Computed values

* BaThO3 (space group I4/mcm): HSE06 calculated lowest direct bandgap 5.06 eV, density 7.59 g/cm^3, energy relative to the most stable decomposition products 36 meV atom⁻¹ [observed: BaThO3 (perovskite type): density 7.68 g/cm³ (X-ray cell volume)]
* cubic Cs<sub>2</sub>AgBiBr<sub>6</sub>: HSE06 calculated lowest direct bandgap 3.19 eV [observed: Cs2AgBiBr6 (Fm-3m): smallest direct gap 2.5 eV (film, optical absorption)]
* tetragonal BaAl<sub>2</sub>Se<sub>4</sub> (space group P4/nbm): HSE06 calculated lowest direct bandgap 4.08 eV
* triclinic Li<sub>8</sub>Sb<sub>2</sub>O<sub>8</sub>(O<sub>2</sub>) (space group P-1): HSE06 calculated lowest direct bandgap 4.21 eV
* vacancy-ordered double perovskite Cs<sub>2</sub>PtBr<sub>6</sub>: HSE06 calculated lowest direct bandgap 2.28 eV [observed: optical gap 1.88 eV (powder)]
* KFeI4 (space group P4/nbm): r2SCAN+U calculated lowest direct bandgap 1.19 eV
* trigonal KN<sub>3</sub> (space group P3<sub>1</sub>21): HSE06 calculated lowest direct bandgap 6.11 eV, density 1.91 g/cm^3, energy relative to the most stable decomposition products 21 meV atom⁻¹ [observed: KN3 (body-centred tetragonal, I4/mcm): density 2.04 g/cm³]
* tetragonal AgGaI<sub>4</sub> (space group P-42c): HSE06 calculated lowest direct bandgap 3.39 eV
* orthorhombic FeGeN<sub>2</sub> (space group Pna2<sub>1</sub>): r2SCAN calculated lowest direct bandgap 0.70 eV
* orthorhombic HfZr<sub>2</sub>Rh<sub>3</sub>Bi<sub>3</sub> (space group Imm2): HSE06 calculated lowest direct bandgap 1.46 eV
* tetragonal BaMgTe<sub>2</sub> (space group I4/mcm): PBE calculated lowest direct bandgap 1.27 eV
* LiCuSbO4 (space group C2/c): r2SCAN+D4 calculated lowest direct bandgap 1.81 eV
* tetragonal K<sub>3</sub>Ca<sub>2</sub>MnBi<sub>3</sub> (space group P4/nmm): r2SCAN calculated lowest direct bandgap 1.04 eV
* tetragonal Ba<sub>8</sub>Bi<sub>4</sub>H<sub>2</sub>O (space group I4/mmm): HSE06 calculated lowest direct bandgap 1.04 eV
* orthorhombic CsCuBr<sub>3</sub> (space group C222<sub>1</sub>): r2SCAN+rVV10 calculated lowest direct bandgap 0.39 eV
* trigonal CsPb<sub>2</sub>BrF<sub>4</sub> (space group P-3m1): HSE06 calculated lowest direct bandgap 4.36 eV, density 5.97 g/cm^3, energy relative to the most stable decomposition products 70 meV atom⁻¹
* AlCrV2O6 (space group R3): r2SCAN+U calculated lowest direct bandgap 1.13 eV
* tetragonal Cs<sub>2</sub>PdH<sub>4</sub> (space group P4<sub>2</sub>/mnm): HSE06 calculated lowest direct bandgap 4.19 eV
* monoclinic Bi<sub>3</sub>TeSe<sub>2</sub>F<sub>3</sub> (space group Cm): HSE06 calculated lowest direct bandgap 2.07 eV
* tetragonal YAgS<sub>2</sub> (space group I4<sub>1</sub>md): r2SCANh calculated lowest direct bandgap 3.20 eV, density 4.92 g/cm^3, energy relative to the most stable decomposition products 19 meV atom⁻¹
* rhombohedral ordered K<sub>1.5</sub>Li<sub>1.5</sub>As (space group R-3m): HSE06 calculated lowest direct bandgap 1.73 eV
* wurtzite BN: HSE06 calculated lowest direct bandgap 9.95 eV [observed: BN (hexagonal layered, P63/mmc): smallest direct gap 6.36 eV (film, 300 K, photocurrent excitation spectroscopy)]
* TlPbCuO2 (space group P-1): HSE06 calculated lowest direct bandgap 1.68 eV
* tetragonal YMoSbO<sub>6</sub> (space group P-42<sub>1</sub>m): HSE06 calculated lowest direct bandgap 3.84 eV